First-principles data

PBEsol run on cubic Mg2AgCd (#225) finished: density of states within about 0.2 eV of the Fermi level = 0.275 states/eV per atom, mean Fermi velocity = 12.62 10⁵ m/s
PBE run on orthorhombic ordered PbGe0.5Si2.5 (#35), +0.8% uniaxial strain along [001] (remark: doubtful) finished: density of states within about 0.2 eV of the Fermi level = 0.076 states/eV per atom
r2SCAN run on cubic LiCd (#221) finished: density of states within about 0.2 eV of the Fermi level = 0.293 states/eV per atom
PBE+D3(BJ) run on rhombohedral PbHgF3 (#161) finished: density of states within about 0.2 eV of the Fermi level = 0.562 states/eV per atom
PBE run on trigonal Ag2PbHfO4 (#164) finished: density of states within about 0.2 eV of the Fermi level = 0.417 states/eV per atom
r2SCAN run on tetragonal ordered HgS0.5Te0.5 (#129), at 3 GPa finished: density of states within about 0.2 eV of the Fermi level = 0.465 states/eV per atom
PBE run on rhombohedral Ni3Fe (#166) finished: density of states within about 0.2 eV of the Fermi level = 1.215 states/eV per atom, mean Fermi velocity = 2.694 10⁵ m/s, spin polarisation near the Fermi level = -70.27 %, largest spin moment on one atom = 2.567 μB; vs expt.: Ni3Fe (Cu3Au type, Pm-3m): ordered moment 2.99 μB (for Fe, ordered state)
r²SCAN+D3(BJ) run on trigonal TiReSe3Te (#156), at 6 GPa finished: density of states within about 0.2 eV of the Fermi level = 0.632 states/eV per atom
revTPSS run on rhombohedral Hf2CN (#166), +3% biaxial strain in the (11-20) plane finished: density of states within about 0.2 eV of the Fermi level = 0.238 states/eV per atom, mean Fermi velocity = 8.663 10⁵ m/s
PBEsol run on monoclinic CoNi3GeSi3 (#6) finished: density of states within about 0.2 eV of the Fermi level = 0.292 states/eV per atom
PBEsol run on D019 trinickel aluminide finished: density of states within about 0.2 eV of the Fermi level = 0.989 states/eV per atom, spin polarisation near the Fermi level = -39.78 %, largest spin moment on one atom = 0.165 μB; vs expt.: Ni3Al (cubic Cu3Au type (L1_2), Pm-3m): ordered moment 0.075 μB (for Ni, magnetisation)
PBEsol run on orthorhombic ordered W0.5Mo0.5N (#44), +1.6% biaxial strain in the (010) plane finished: density of states within about 0.2 eV of the Fermi level = 0.418 states/eV per atom, energy relative to the unstrained cell = 10.86 meV/atom, mean in-plane stress, positive in tension = 10.84 GPa
r2SCAN run on Ta3W2C5 (I4/mmm), -0.8% biaxial strain in the (001) plane finished: density of states within about 0.2 eV of the Fermi level = 0.316 states/eV per atom
PBEsol run on C15 TaV2 (#227), -1.5% biaxial strain in the (001) plane finished: density of states within about 0.2 eV of the Fermi level = 1.227 states/eV per atom, energy relative to the unstrained cell = 4.646 meV/atom, mean in-plane stress, positive in tension = -3.757 GPa
revTPSS run on tetragonal Mo2Nb2CN3 (#139), at 10 GPa finished: density of states within about 0.2 eV of the Fermi level = 0.554 states/eV per atom
PBE run on Ti3NiSi4 (Pm), +2% biaxial strain in the (001) plane finished: density of states within about 0.2 eV of the Fermi level = 0.494 states/eV per atom, energy relative to the unstrained cell = 3.967 meV/atom, mean in-plane stress, positive in tension = 2.125 GPa